When Cu2S (chalcocite, P21/c) is measured, the density is 5.7 g/cm³ (given as specific gravity). Calculations on Cu2S (Pn-3m) with PBEsol yield a D_calc of 4.559 g/cm^3, a mean nearest-neighbor separation of 2.111 Å, an a-axis length of 4.876 Å and a mean bond length between the S site and its 4 nearest neighbours of 2.111 Å.
As measured, K2NiAs2 (Cmcm) has a volume of 26.32 Å³/atom (diffraction). Calculations on K₂NiAs₂ (No. 63) with PBE yield a cell volume per atom of 27.0 Å³/atom.
As measured, InP (P63mc) has a band gap of 1.42 eV (nanostructure, 300 K, photoluminescence). With r²SCAN+D4, we obtain for wurtzite InP a calculated minimum direct band gap of 1.156 eV.
With MACE-MPA-0 (machine-learned potential), we obtain for AuAsP₂O₇ (No. 5) a lowest optical-branch frequency at the BZ center (negative for an imaginary mode) of -40.21 cm-1.
Experimentally, ZnO (wurtzite, P63mc) has a formation enthalpy of -1.816 eV/atom (298.15 K). Calculations on ZnO (P4/nmm) with LDA (remark: doubtful: it relaxed to a cell whose proportions differ from the given one's by over 8%) yield a heat of formation of -1.27 eV/atom.
With PET-MAD-S 1.6+D3(BJ) (machine-learned potential), we obtain for Ba₂ZrSnO₆ (No. 123) (external pressure of 4 GPa) a cell volume per atom of 14.0 Å³/atom.
Calculations on TaWMo₂Se₈ (No. 187) with optB88-vdW yield a cell volume per atom of 22.0 Å³/atom.
Calculations on Zn₄ZrP₂As₂ (No. 123) with r²SCAN+SOC yield a cell volume per atom of 19.7 Å³/atom.
Calculations on 10H-ZnS (uniaxially strained by +4.5% along [0001], zero transverse strain) with PBE yield a strain energy per atom of 15.84 meV per atom and a stress along the uniaxial loading direction (positive for tension) of 5.404 GPa.
With LDA, we obtain for ordered Sn₀.₅Si₀.₅O₂ (No. 7) (biaxially strained by +2% in the (001) plane, cell otherwise fixed) a calculated minimum direct band gap of 2.555 eV.
Calculations on RuGe (No. 221) with RPBE yield an aggregate compressional wave velocity VP of 5.365 km s⁻¹, a polycrystalline shear wave velocity of 2.576 km s⁻¹ and a Debye temperature ΘD from the average sound velocity of 355.6 K.
With PBE+D3, we obtain for LiOH (No. 129) (-1.5% uniaxial deformation along [100]) a strain energy per atom of 0.379 meV per atom and a stress along the uniaxial loading direction (positive for tension) of -0.953 GPa.
With PET-OMat-S (machine-learned potential), we obtain for rock-salt InTe (remark: without LO-TO splitting) a highest-frequency Γ mode without LO–TO splitting of 67 cm-1.
Calculations on γ′-Ni₄N (biaxially strained by +1% in the (110) plane, cell otherwise fixed) with LDA yield a magnetization M of 0.23 Bohr magnetons per atom.
With rigid-ion Morse (force field), we obtain for TiGeO₄ (No. 65) a shear modulus (VRH average) of 146.4 GPa, an isotropic Young's modulus in the Voigt–Reuss–Hill (VRH) scheme of 368.1 GPa, a polycrystalline Poisson's ratio ν (Hill average) of 0.257, an aggregate compressional wave velocity VP of 9.331 km s⁻¹, a polycrystalline shear wave velocity of 5.335 km s⁻¹ and a Debye temperature ΘD from the average sound velocity of 821.2 K.
With r2SCAN, we obtain for Ag₂AuSn (No. 225) a calculated E_gap of 0.00 eV.
In experiments on unstrained Mn2Sb (tetragonal, P4/nmm), the saturation moment per atom is 0.627 μB. Calculations on Cu2Sb-type Mn₂Sb (-1.5% uniaxial deformation along [001]) with PBE yield a magnetization M of 0.00 Bohr magnetons per atom.
Measurements on Pt (Fm-3m) find a shear modulus of 64 GPa (fcc), a Young's modulus of 173 GPa (293 K, 99.9% Pt), a C11 of 346.7 GPa (single crystal, 300 K) and a C12 of 251 GPa (fcc). With PBE, we obtain for fcc Pt a N(E) within ~0.2 eV of EF of 1.875 states/eV per atom, an avg. Fermi velocity vF of 4.117 10⁵ m/s, a shear modulus (VRH average) of 53.40 GPa, an isotropic Young's modulus in the Voigt–Reuss–Hill (VRH) scheme of 149.5 GPa, a second-order elastic constant C11 of 307.4 GPa and a second-order elastic constant C12 of 220.9 GPa.
In experiments on HfN (Fm-3m), the density is 13.7 g/cm³ and a = 4.51 Å (cubic, combustion-synthesized powder). Calculations on delta-HfN with r2SCAN yield a D_calc of 13.93 g/cm^3, a mean nearest-neighbor separation of 2.256 Å, an a-axis length of 4.511 Å and a mean bond length between the N site and its 6 nearest neighbours of 2.256 Å.
With PBEsol, we obtain for a freestanding sheet of ordered Zr₀.₅Ti₀.₅Te₂ an a-axis length of 3.759 Å, a cell length b of 6.598 Å, a mean nearest-neighbor separation of 2.785 Å, an out-of-plane distance between the outermost atoms of 3.608 Å, a shortest bond length from Zr to its first coordination sphere of 2.856 Å and a longest Zr bond length in the first coordination shell of 2.863 Å.
With PBEsol, we obtain for C54 TiSi₂ (external pressure of 12 GPa) a N(E) within ~0.2 eV of EF of 0.345 states/eV per atom.
Calculations on ordered AgCl₀.₈Br₀.₂ (No. 12) (-3% equibiaxial strain in (001)) with PBEsol yield a cell volume per atom of 20.4 Å³/atom.
Calculations on Sc₂BiAlO₆ (No. 187) with r2SCAN yield a D_calc of 5.411 g/cm^3, a mean nearest-neighbor separation of 2.039 Å, an a-axis length of 3.555 Å, a cell length c of 11.83 Å and a mean bond length between the Bi site and its 3 nearest neighbours of 2.053 Å.
Calculations on TaW₃S₈ (No. 8) (+1% equibiaxial strain in (100)) with LDA yield a strain energy per atom of 3.088 meV per atom and an average in-plane stress (tensile positive) of 2.978 GPa.